| Formula | Symmetry | Case | Method | Remark | Result | expt. |
|---|---|---|---|---|---|---|
| Pt-Sn compound PtSn$_{4}$ | Ccce | - | PBE | - | volume 25 Å3/atom | volume = 23.39 Å³/atom (diffraction) |
| CoSb$_{2}$Te$_{4}$ | R$\bar{3}$m | nanosheet, 2-layer slab | rev-vdW-DF2 | - | net spin moment 0.2 μB/atom | - |
| gamma-TaNO | - | (100) face, 6.2 Å thick layer | PBEsol | - | ionization energy 7.4 eV | - |
| Ru2ZnSi | P4/mmm | (110) surface, 8.2 Å film | PBEsol | - | specific surface energy 2.2 J/m² | - |
| ordered Mg$_{0.5}$Zn$_{0.5}$O | Cm | - | HSE06@PBE | - | calculated bandgap 3.6 eV | Mg0.5Zn0.5O (alloy, P63mc): band gap = 4.5 eV (film) |
| scandium indium gallium nitride (Sc$_{3}$In$_{3}$GaN$_{7}$) | Cm | neutral missing indium atom (site 1 of 3), 42-atom simulation cell | PBE | doubtful: the moment doesn't fit the electron count, so bands are partly filled on this k-mesh | calculated largest gap near E$_{F}$ 1.023 eV; calculated E$_{LUMO}$ − E$_{HOMO}$ 0.000 eV | - |
| carborundum | P$\bar{6}$m2 | nanosheet, 2-layer slab | r2SCAN+rVV10 | - | calculated lowest direct band-gap energy E$_{dir}$ 2.448 eV | bulk SiC (cubic, F-43m): smallest direct gap = 6.0 eV (300 K) |
| Al$_{3}$BP$_{4}$ | Cm | (010) face, 9.3 Å thick layer | PBE0@PBE | - | calculated lowest direct band-gap energy E$_{dir}$ 2.982 eV | - |